According to DFT-HSE06, tetragonal YGdO<sub>2</sub>Br<sub>2</sub> (P4mm) has a calculated minimum vertical gap between the valence and conduction bands of 5.59 eV.
According to DFT-HSE06, monoclinic AgTl<sub>3</sub>Na<sub>2</sub>Cl<sub>6</sub> (C2/m) has a calculated minimum vertical gap between the valence and conduction bands of 3.50 eV, a calculated E<sub>g</sub>^SOC of 3.33 eV and a calculated min. direct gap (incl. SOC) of 3.33 eV.
At the DFT-HSE06 level, tetragonal ordered Ba<sub>0.5</sub>Sr<sub>0.5</sub>HfO<sub>3</sub> (I-42m) shows a calculated minimum vertical gap between the valence and conduction bands of 5.50 eV, a calculated E<sub>g</sub>^SOC of 5.43 eV and a calculated min. direct gap (incl. SOC) of 5.43 eV.
At the DFT-HSE06 level, hexagonal ordered BaAgAs<sub>0.5</sub>P<sub>0.5</sub> (P-6m2) shows a calculated minimum vertical gap between the valence and conduction bands of 0.90 eV and a calculated E<sub>g</sub>^SOC of 0.75 eV.
According to r²SCAN+rVV10, triclinic PtK<sub>4</sub>P<sub>2</sub>S<sub>8</sub> (P-1) has a calculated minimum vertical gap between the valence and conduction bands of 2.30 eV and a calculated E<sub>g</sub>^SOC of 2.25 eV.
According to DFT-HSE06, stannite CFTS has a calculated minimum vertical gap between the valence and conduction bands of 1.52 eV and a calculated E<sub>g</sub>^SOC of 1.51 eV. Experimentally, it has a band gap of 1.5 eV.
At the DFT-r2SCAN level, orthorhombic Cu<sub>2</sub>BaSe<sub>2</sub> (Fddd) shows a calculated minimum vertical gap between the valence and conduction bands of 1.06 eV. When Cu2BaSe2 (Pnma) is measured, the band gap is 1.63 eV (diffuse reflectance).
According to DFT-r2SCAN, tetragonal AgBaLiSiS<sub>4</sub> (I-4) has a calculated minimum vertical gap between the valence and conduction bands of 2.38 eV.
According to DFT-HSE06, TaO2At (Cmcm) has a calculated minimum vertical gap between the valence and conduction bands of 1.32 eV, a calculated E<sub>g</sub>^SOC of 0.81 eV and a calculated min. direct gap (incl. SOC) of 0.81 eV.
According to DFT-HSE06, cubic platinum pernitride (Pa-3) has a calculated minimum vertical gap between the valence and conduction bands of 2.73 eV, a calculated E<sub>g</sub>^SOC of 2.44 eV and a calculated min. direct gap (incl. SOC) of 2.73 eV.
At the DFT-HSE06 level, cubic YLiRb<sub>2</sub>F<sub>6</sub> (Fm-3m) shows a calculated minimum vertical gap between the valence and conduction bands of 9.35 eV and a calculated E<sub>g</sub>^SOC of 9.34 eV.
At the DFT-HSE06 level, monoclinic NpCs<sub>3</sub>F<sub>7</sub> (Cm) shows a calculated minimum vertical gap between the valence and conduction bands of 4.27 eV.
At the DFT-HSE06 level, monoclinic CuBaBSe<sub>3</sub> (C2/m) shows a calculated minimum vertical gap between the valence and conduction bands of 1.60 eV and a calculated E<sub>g</sub>^SOC of 1.59 eV.
At the DFT-HSE06 level, monoclinic TiUK<sub>2</sub>Te<sub>4</sub> (P2/m) shows a calculated minimum vertical gap between the valence and conduction bands of 0.83 eV.
According to DFT-HSE06, orthorhombic calcium zirconium selenide (Pnma) has a calculated minimum vertical gap between the valence and conduction bands of 0.86 eV and a calculated E<sub>g</sub>^SOC of 0.82 eV.
At the DFT-r2SCAN level, rhombohedral IrEuSr<sub>3</sub>O<sub>6</sub> (R-3c) shows a calculated minimum vertical gap between the valence and conduction bands of 0.23 eV and a calculated E<sub>g</sub>^SOC of 0.29 eV.
According to DFT-HSE06, CuNO3 (R-3c) has a calculated minimum vertical gap between the valence and conduction bands of 1.63 eV and a calculated E<sub>g</sub>^SOC of 1.56 eV.
According to DFT-HSE06, monoclinic ruthenium diselenide (P2<sub>1</sub>/m) has a calculated minimum vertical gap between the valence and conduction bands of 0.68 eV, a calculated E<sub>g</sub>^SOC of 0.37 eV and a calculated min. direct gap (incl. SOC) of 0.71 eV. Experimentally, RuSe2 (Pa-3) has a band gap of 0.9 eV.
According to DFT-HSE06, BiAsO4 (I41/a) has a calculated minimum vertical gap between the valence and conduction bands of 4.55 eV, a calculated E<sub>g</sub>^SOC of 3.84 eV and a calculated min. direct gap (incl. SOC) of 3.98 eV.
At the DFT-HSE06 level, monoclinic CsPCl<sub>4</sub> (C2/m) shows a calculated minimum vertical gap between the valence and conduction bands of 4.61 eV and a calculated E<sub>g</sub>^SOC of 4.45 eV.
According to DFT-HSE06, monoclinic LaSb<sub>3</sub>S<sub>6</sub> (P2<sub>1</sub>/m) has a calculated minimum vertical gap between the valence and conduction bands of 1.61 eV, a calculated E<sub>g</sub>^SOC of 1.52 eV and a calculated min. direct gap (incl. SOC) of 1.57 eV.
At the DFT-HSE06 level, monoclinic SmNdRb<sub>2</sub>S<sub>4</sub> (P2/m) (remark: 4f levels left out) shows a calculated minimum vertical gap between the valence and conduction bands of 3.12 eV.
At the r²SCAN+rVV10 level, cubic BiPdTb (F-43m) (remark: 4f levels left out) shows a calculated minimum vertical gap between the valence and conduction bands of 0.27 eV.
According to GW (G0W0 from r²SCAN), antifluorite magnesium germanide has a calculated minimum vertical gap between the valence and conduction bands of 1.92 eV, a renormalisation factor Z at the valence-band maximum of 0.77, a QP renormalization factor Z<sub>CBM</sub> of 0.78, a calculated E<sub>g</sub>^SOC of 0.69 eV and a calculated min. direct gap (incl. SOC) of 1.86 eV. Measurements on Mg2Ge (Fm-3m) find a smallest direct gap of 1.64 eV (antifluorite, E0 transition at k = 0, tentative assignment, electroreflectance) and a band gap of 0.54 eV (polycrystal).